| Compound | Symmetry | System | Method | Remark | E<sub>f</sub> [eV atom⁻¹] | expt. |
|---|---|---|---|---|---|---|
| monoclinic Sc<sub>4</sub>TiO<sub>4</sub>Se<sub>4</sub> | No. 12 | - | HSE06 | doubtful: it includes the strain energy of another functional's geometry | -2.7 | - |
| Fe2RuCo5Ni2 | Cm | - | PBEsol | - | 0.1 | - |
| orthorhombic CsLiCu<sub>2</sub>Br<sub>4</sub> (cesium lithium copper bromide) | No. 23 | - | BLYP | - | -1.3 | - |
| cubic Mg-Sc-Cu compound MgScCu<sub>4</sub> | No. 216 | - | r2SCAN+SOC | - | -0.2 | - |
| TiNb2Zn6 | P6/mmm | - | PET-OMat-S (machine-learned potential) | - | -0.1 | - |
| monoclinic Hf<sub>2</sub>Ta<sub>3</sub>Si<sub>4</sub> (hafnium tantalum silicide) | No. 14 | - | r2SCAN | - | -0.8 | - |
| cubic Hf-Cr-Fe-Al compound HfCrFeAl | No. 216 | - | mBEEF | doubtful: it includes the strain energy of another functional's geometry | -0.3 | - |
| FeNi4Pt4 | I4/mmm | - | PBEsol | - | -0.1 | - |
| tetragonal Cs<sub>4</sub>CrS<sub>4</sub> (cesium chromium sulfide) | No. 121 | - | HSE06 | - | -1.1 | - |
| hexagonal Mg<sub>3</sub>RuPd<sub>2</sub>Ge<sub>3</sub> (magnesium ruthenium palladium germanide) | No. 189 | - | optB88-vdW | doubtful: it includes the strain energy of another functional's geometry | -0.5 | - |
| hexagonal Ti-Ta compound Ti<sub>5</sub>Ta | No. 189 | - | PET-OMat-S (machine-learned potential) | - | 0.0 | - |
| trigonal CdHgSSe | No. 156 | - | PBEsol | - | -0.4 | - |
| monoclinic Ti-Pt-Ag compound Ti<sub>3</sub>Pt<sub>5</sub>Ag<sub>4</sub> | No. 8 | - | r2SCAN | doubtful: it includes the strain energy of another functional's geometry | -0.3 | - |
| In6Ga2Bi | C2/m | - | PET-OMAD-S (machine-learned potential) | - | 0.0 | - |
| tetragonal Au-Cu compound AuCu<sub>3</sub> | No. 139 | - | r2SCAN | - | 0.0 | AuCu3 (Pm-3m): formation enthalpy -29 kJ/mol (320 K) |
| tetragonal NaTaN<sub>2</sub> (sodium tantalum nitride) | No. 122 | - | PBEsol | - | -0.9 | - |
| orthorhombic MgIn<sub>2</sub>Te<sub>4</sub> (magnesium indium telluride) | No. 40 | - | MS2 | doubtful: it includes the strain energy of another functional's geometry | -0.5 | - |
| orthorhombic Ca-Ag compound Ca<sub>2</sub>Ag | No. 62 | - | OFR2 | doubtful: it includes the strain energy of another functional's geometry | -0.2 | - |
| ZrSe2 | R-3m | sheet, 1 layer | LDA | doubtful: it includes the strain energy of another functional's geometry | -1.3 | - |
| monoclinic SnGe<sub>4</sub>Si | No. 8 | - | SevenNet-l3i5 (machine-learned potential) | - | 0.0 | - |
| α-BiB3O6 | C2 | - | SevenNet-0 (machine-learned potential) | doubtful: it relaxed to a cell whose proportions differ from the given one's by over 8% | -2.2 | - |
| orthorhombic HfMoGe (hafnium molybdenum germanide) | No. 62 | - | PBEsol | - | -0.6 | - |
| hexagonal Cd-Y-Au-Ag compound Cd<sub>3</sub>Y<sub>3</sub>Au<sub>2</sub>Ag | No. 189 | - | SCAN | doubtful: it includes the strain energy of another functional's geometry | -0.8 | - |
| rhombohedral Ba<sub>3</sub>W<sub>2</sub>O<sub>9</sub> (barium tungsten oxide) | No. 167 | - | r2SCAN | - | -2.9 | - |
| orthorhombic Zr<sub>2</sub>CoNiSi<sub>2</sub> (zirconium cobalt nickel silicide) | No. 26 | - | r2SCAN | - | -0.9 | - |
| GePTe3 | P21/m | - | MS-B86bl | doubtful: it includes the strain energy of another functional's geometry | 0.1 | - |
| MgY2Ag | P4/mmm | - | r2SCAN+SOC | doubtful: it includes the strain energy of another functional's geometry | -0.2 | - |
| monoclinic Hf<sub>3</sub>TiS<sub>4</sub>Se<sub>4</sub> | No. 6 | freestanding sheet, 1-layer | SevenNet-0+D3(BJ) (machine-learned potential) | - | -1.4 | - |
| tetragonal Ru-Co-Ni compound RuCo<sub>2</sub>Ni | No. 123 | - | r2SCAN | - | 0.1 | - |
| orthorhombic In<sub>8</sub>Bi<sub>4</sub>Se<sub>3</sub>S | No. 21 | - | HSE06 | - | -0.2 | - |
| hexagonal SrTa<sub>4</sub>O<sub>11</sub> (strontium tantalum oxide) | No. 182 | - | SevenNet-l3i5 (machine-learned potential) | - | -3.0 | - |
| monoclinic Bi<sub>3</sub>SbO<sub>6</sub> | No. 7 | - | r2SCAN | doubtful: it includes the strain energy of another functional's geometry | -1.3 | - |